Ga₂PAs (space group P3m1, #156) by revTPSS -> cell volume per atom 21.5 Å^3/atom
α-Ti, P = 4.5 GPa by MEAM (force field) -> cell volume per atom 16.7 Å^3/atom [observed: Ti (P63/mmc) at ambient pressure: volume = 17.66 Å³/atom (diffraction)]
Na (space group Im-3m, #229), P = 2 GPa by PBE -> electronic density of states near the Fermi level (within about 0.2 eV) 0.414 states/eV per atom, ⟨vF⟩ 11.11 10⁵ m/s
AlB2-type HfB₂ by PBEsol (remark: doubtful) -> phonon-induced electrical resistivity in the c direction at 300 K 5.465 uOhm cm [observed: resistivity = 9 μΩ cm (hexagonal)]
Al3NP2 (space group P3m1) by PET-OMat-S (machine-learned potential) -> bulk modulus B0 95 GPa
KLaS2 (space group R-3m), at 1.5 GPa by PBEsol -> directionally averaged hole effective mass (harmonic mean) 0.739 m_e
γ-TiAl, (001) plane strained biaxially by +1.5% by EAM (force field) -> lowest zone-centre optic mode frequency (negative when imaginary) 272.4 cm⁻¹
Ga₂AlPAs₂ (space group I-4m2, #119) by PBEsol -> heat of formation -0.37 eV per atom